Calculated properties

## rutile GeO2 (P42/mnm)
WC results
lowest optical phonon frequency at Γ (imaginary shown as negative): 102.7 cm^-1

## SiPt (I$\bar{4}$m2)
DFT-PBEsol results
cell volume per atom: 15.3 Å3/atom
experiment: SiPt (Pnma): volume 14.95 Å³/atom (diffraction)

## VCo2Ge (Fm-3m)
DFT-PBEsol results
average DOS within approximately ±0.2 eV of the Fermi level: 1.089 states/eV per atom
avg. Fermi velocity v$_F$: 1.711 10⁵ m/s
spin polarization near the Fermi level: 25.33 %
maximum local spin moment: 0.934 μB

## GeBiSbS$_4$, two-dimensional structure
rev-vdW-DF2 results
a-axis lattice constant: 3.888 angstrom
nearest-neighbor distance averaged over all atoms: 2.678 angstrom
thickness t measured between outermost atomic centres: 10.12 angstrom
minimum first-shell coordination distance d$_{min}$ of S: 2.523 angstrom
longest S–neighbour distance in the first coordination sphere: 3.145 angstrom

## Ag$_6$InSn (Pmm2)
revPBE results
remark: doubtful: it includes the strain energy of another functional's geometry
E$_f$: 0.06 eV/atom

## Pt$_2$ZnSn (F$\bar{4}$3m), at 12 GPa
DFT-PBEsol results
cell volume per atom: 15.3 Å3/atom

## NaGdVO$_4$ (Pbcm)
PBE+U results
a-axis lattice constant: 12.11 angstrom
lattice parameter b: 5.504 angstrom
lattice parameter c: 5.378 angstrom

## GaNbC$_2$ (P6$_3$mc)
HSE06@PBE results
theoretical direct gap E$_g$,dir: 1.380 eV

## CaCoGe$_2$ (Immm)
DFT-PBE results
cell volume per atom: 18.3 Å3/atom

## TaNbP$_2$ (Pc)
DFT-PBEsol results
cell volume per atom: 15.5 Å3/atom

## SrPbCl$_4$ (R$\bar{3}$m), +3% uniaxial strain along [11-20]
PET-MAD-S 1.6 (machine-learned potential) results
cell volume per atom: 28.8 Å3/atom

## BiSbSe3, sheet
r²SCAN+D4 results
theoretical direct gap E$_g$,dir: 1.281 eV

## Ga$_3$AlAs$_4$ (P$\bar{4}$m2)
DFT-PBE results
B$_0$: 63 GPa

## SrBiSbO6 (P312)
DFT-r2SCAN results
lowest optical phonon frequency at Γ (imaginary shown as negative): 109.6 cm^-1
mean clamped-ion dielectric constant: 3.664
isotropically averaged refractive index n(λ → ∞): 1.914

## ZnSnO$_3$ (C2/m), +3.6% uniaxial strain along [010]
PBE+D3 results
remark: doubtful: it includes the strain energy of another functional's geometry
energy relative to the unstrained structure: 6.091 meV/atom

## ThNi$_2$ (Fd$\bar{3}$m), on the lattice of ThIr2
DFT-PBEsol results
average DOS within approximately ±0.2 eV of the Fermi level: 1.326 states/eV per atom
VRH shear modulus G: 19.07 GPa
Young's modulus E in the Hill approximation: 52.02 GPa
C$_{11}$: 85.63 GPa
C$_{12}$: 52.59 GPa
C$_{44}$: 20.99 GPa

## CdN$_4$ (C2/m)
DFT-PBEsol results
cell volume per atom: 10.8 Å3/atom

## VSeO$_4$ (P2$_1$/c), spins ferromagnetic
PBE0 results
maximum local spin moment: 1.041 μB

## KHAs$_2$O$_6$ (P2$_1$/c)
PET-OMat-S (machine-learned potential) results
cell volume per atom: 14.2 Å3/atom
experiment: volume 13.29 Å³/atom (293 K, diffraction)

## FeCo$_6$ (R$\bar{3}$m)
DFT-PBEsol results
a-axis lattice constant: 2.457 angstrom
lattice parameter c: 42.24 angstrom
theoretical density: 9.233 g/cc
nearest-neighbor distance averaged over all atoms: 2.445 angstrom
minimum first-shell coordination distance d$_{min}$ of Fe: 2.457 angstrom
longest Fe–neighbour distance in the first coordination sphere: 2.491 angstrom

## Fe2CoPt (Pmmm)
SevenNet-0 (machine-learned potential) results
B$_0$: 147 GPa

## Cs$_2$TiF$_6$ (P$\bar{3}$m1)
DFT-r2SCAN results
cell volume per atom: 18.4 Å3/atom
experiment: volume 18.59 Å³/atom (295 K, diffraction)

## L12 PtNi$_3$ (Pm$\bar{3}$m), at 4 GPa
DFT-PBEsol results
theoretical energy band gap: 0.00 eV

## TaCoAl$_{10}$ (R$\bar{3}$), -2.4% biaxial strain in the (0001) plane
EAM (force field) results
remark: doubtful: it relaxed to a cell whose proportions differ from the given one's by over 8%
energy relative to the unstrained structure: 11.32 meV/atom
⟨σ$_∥$⟩ (tension positive): -4.862 GPa